Computed values

formula & space group & case & theory & remark & result & measured \\
\hline
CdO & R3m & +2% uniaxial strain along [0001] & PBEsol & without LO-TO splitting & top optical phonon 452 cm-1 & unstrained CdO (rocksalt, Fm-3m): highest zone-centre phonon = 262 cm⁻¹ (infrared measurements) \\
CsNO2 & C2 & - & HSE06 & without LO-TO splitting & top optical phonon 1420 cm-1 & - \\
MgCd2C3N6 & C2/m & - & r2SCAN & - & longitudinal speed of sound in a polycrystal 5.788 km/s; transverse speed of sound in a polycrystal 2.575 km/s; elastic Debye temperature 373.5 K & - \\
φ-AgIn2 & I4/mcm & -2% biaxial strain in the (001) plane & r2SCAN & - & density 8.482 g/cm³; mean distance to the nearest neighbour 2.926 Å & - \\